Calculated properties

| compound | symmetry | case | experimental value | theory | result |
|---|---|---|---|---|---|
| zavaritskite (bismuth oxide fluoride) | - | - | - | G₀W₀@r2SCAN (with r2SCAN's spin-orbit coupling added) | calculated G0W0+SOC direct band gap 4.54 eV; calculated G₀W₀+SOC gap difference Eg(direct) − Eg(fundamental) 0.00 eV |
| TiSe3 | Pmmn | temperature: 600, doping: 21 | - | r2SCAN | two-signed thermopower at 600 K 0 uV/K |
| PbFCl-type lead fluoroiodide | - | - | - | an optimally tuned hybrid with spin-orbit coupling | calculated VBM–CBM gap 2.86 eV |
| LiBiPd2O4 | No. 129 | - | - | r2SCAN | magnetic moment per atom 0.00 μB per atom |
| K2Al2Sb2O7 | No. 164 | - | - | r2SCAN | highest hole effective mass in any crystal direction 7.91 m0; separation ΔE between the top valence band and the next lower band at the hole band edge 0.38 eV; minimum vertical separation between the two lowest conduction bands near the CBM 1.35 eV; minimum VB1–VB2 splitting over states near the VBM 0.26 eV |
| B1 silver(I) chloride | - | - | - | r2SCAN | separation ΔE between the top valence band and the next lower band at the hole band edge 0.00 eV; minimum VB1–VB2 splitting over states near the VBM 0.00 eV; energy of the lowest opposite-spin conduction state above the conduction band minimum 0.00 eV; energy separation between the VBM and the opposite-spin valence band edge 0.00 eV |
| BaNb2O5 | No. 51 | - | - | r2SCAN | density ρ 6.50 g/cc; E_hull (compound itself excluded from the hull) 35 meV per atom; E_coh 6.63 eV atom⁻¹; electronic density of states at the Fermi level N(EF) 0.22 per eV per atom |
| rubidium tetrachloromanganate(II) (Rb2MnCl4) | No. 139 | - | density = 2.96 g/cm³ (K2NiF4 type, pycnometry) | r2SCAN+rVV10 | density ρ 3.06 g/cc; E_hull (compound itself excluded from the hull) -3 meV per atom; E_coh 3.56 eV atom⁻¹ |
| Na3Hg6Sn4F23 | No. 1 | - | - | r2SCAN | volume per atom 16.8 Å3/atom |
| ordered GeSb0.5P1.5 | No. 62 | temperature: 300, bands: hse06, carriers: holes, doping: 19 | - | r2SCAN's bands fitted to HSE06's (with spin-orbit coupling) | band-gap energy of the bands employed, from HSE06 with spin-orbit coupling (SOC) 1.79 eV |
| Na2PdS2 | No. 36 | - | - | r2SCAN, of the electrons alone | refraction index 2.466; n_max − n_min 0.910 |
| hexagonal Na3Bi | P63/mmc | - | Na3Bi (monolayer (single triple layer), (001) oriented, P63/mmc): band gap = 0.44 eV (monolayer, film, 5 K, scanning tunnelling spectroscopy) | HSE06 | calculated VBM–CBM gap 0.25 eV |